DFT results

HSE06@PBE run on t-zirconia, at 2.5 GPa finished: computed minimum direct band gap = 6.251 eV; vs lab value: ZrO2 (tetragonal, P42/nmc): smallest direct gap 5.87 eV (film, nanostructure, 5 nm layers in Al2O3 nanolaminate, Al2O3 absorption subtracted, optical transmission and reflection)
DFT-r2SCAN run on ZrHfS₂Se₂, nanosheet, +1.5% biaxial strain in its plane finished: computed minimum direct band gap = 1.238 eV
GLLB-SC run on ScGa₂InN₄ (P4̄2m, No. 111), -2% uniaxial strain along [100] finished: computed minimum direct band gap = 3.155 eV
HSE06@PBE run on MoW₃O₁₂ (P4/mmm, No. 123), -1% biaxial strain in the (110) plane finished: computed minimum direct band gap = 1.858 eV
DFT-PBE run on MoW3Se6Te2, sheet, +2% uniaxial strain in its plane, at right angles to a shortest lattice vector, other dimensions held finished: computed minimum direct band gap = 1.356 eV
PBE+D3(BJ) run on TaLaCl₈ (P2, No. 3) finished: computed minimum direct band gap = 2.166 eV
HSE06@PBE run on niobium pentoxide (Nb₂O₅) (Pmmn, No. 59) finished: computed minimum direct band gap = 4.839 eV; vs lab value: Nb2O5 (orthorhombic, Pbam): band gap 3.5 eV
HSEsol run on InNaSi₂O₆ clinopyroxene finished: computed minimum direct band gap = 5.561 eV
PBE+D3 run on CaBaF₂Br₂ (R3m, No. 160) finished: computed minimum direct band gap = 5.011 eV
SCAN run on InSe, sheet finished: computed minimum direct band gap = 2.007 eV
r2SCAN+D3(BJ) run on In8Te3Se3S2 (Pm) finished: computed minimum direct band gap = 0.711 eV
HSE06@PBE run on alpha-gallium oxide, +2.4% uniaxial strain along [0001], other dimensions held finished: computed minimum direct band gap = 3.829 eV; vs lab value: unstrained Ga2O3 (α (corundum), R-3c): smallest direct gap 5.3 eV
GW (G₀W₀@PBEsol) run on TiSiC₂ (P3m1, No. 156), +2% biaxial strain in the (0001) plane finished: computed minimum direct band gap = 1.836 eV
DFT-PBEsol run on Al₃PAs₂ (P3m1, No. 156) finished: computed minimum direct band gap = 2.100 eV
RPBE run on ZrHfSrBaO₆ (P2/m, No. 10) finished: computed minimum direct band gap = 3.466 eV
DFT-PBE run on NbTaNa₂O₆ (P4/mmm, No. 123), -3% biaxial strain in the (001) plane finished: computed minimum direct band gap = 2.180 eV
HSE06@PBE run on Li₂SbOF₅ (P3₁, No. 144), -0.8% biaxial strain in the (0001) plane finished: computed minimum direct band gap = 4.477 eV
PBE0 run on Al3NAs2 (P3m1) (remark: doubtful: the run may have ended in a false, metastable or unconverged electronic or spin state) finished: computed minimum direct band gap = 0.385 eV
PBE+U run on ZnMgO₂ (P3m1, No. 156) finished: computed minimum direct band gap = 2.034 eV; vs lab value: ZnMgO2 (alloy, P63mc): band gap 4.5 eV (film)
PBE0@PBE run on wurtzite magnesium telluride (P6₃mc, No. 186), -2.4% biaxial strain in the (0001) plane finished: computed minimum direct band gap = 3.950 eV; vs lab value: unstrained MgTe (β, wurtzite, P63mc): band gap 3.49 eV (direct)
PBE0@PBE run on Ta₂LuYO₈ (C2, No. 5), +2% uniaxial strain along [010] finished: computed minimum direct band gap = 6.906 eV
GW (G₀W₀@PBE) run on wurtzite aluminum phosphide finished: computed minimum direct band gap = 3.291 eV; vs lab value: AlP (F-43m): smallest direct gap 3.62 eV (experimental value from Madelung's handbook)
HSE06@PBE run on Pb2BiTaO6 (Fm-3m) finished: computed minimum direct band gap = 1.683 eV
DFT-PBEsol run on Sr₃SiSe (P3m1, No. 156) finished: computed minimum direct band gap = 0.515 eV
MS2 run on MoSeTe (P63mc), at 4 GPa finished: computed minimum direct band gap = 1.291 eV
DFT-r2SCAN run on magnesium indium selenide (MgIn₂Se₄), nanosheet finished: computed minimum direct band gap = 1.263 eV
HSE06@PBE run on W₂HgMgO₈ (P2, No. 3) finished: computed minimum direct band gap = 4.150 eV
HSE06@PBE run on Ga3AlAs4 (I-42m), +1% uniaxial strain along [100] finished: computed minimum direct band gap = 1.431 eV; vs lab value: Ga0.75Al0.25As (alloy, F-43m): band gap 1.81 eV (film, 300 K, direct, reflectivity)
PBEsol0 run on AlInP₂ (P4̄m2, No. 115), -1.5% biaxial strain in the (001) plane, other dimensions held (remark: doubtful: the step to a band edge, which was taken from another method's bands, may not hold here) finished: computed minimum direct band gap = 3.167 eV; vs lab value: In0.5Al0.5P (zincblende random alloy, F-43m): smallest direct gap 2.6 eV (film, low-temperature optical absorption)
DFT-HSE06 run on Al₂AsSb (P3m1, No. 156) finished: computed minimum direct band gap = 0.968 eV
HSE06@PBE run on ZnIn2Te4 (I-4) finished: computed minimum direct band gap = 1.658 eV; vs lab value: smallest direct gap 1.87 eV (reflectivity)
r2SCAN+rVV10 run on Sb2Te3 (R-3m), -1.5% biaxial strain in the (0001) plane finished: computed minimum direct band gap = 0.396 eV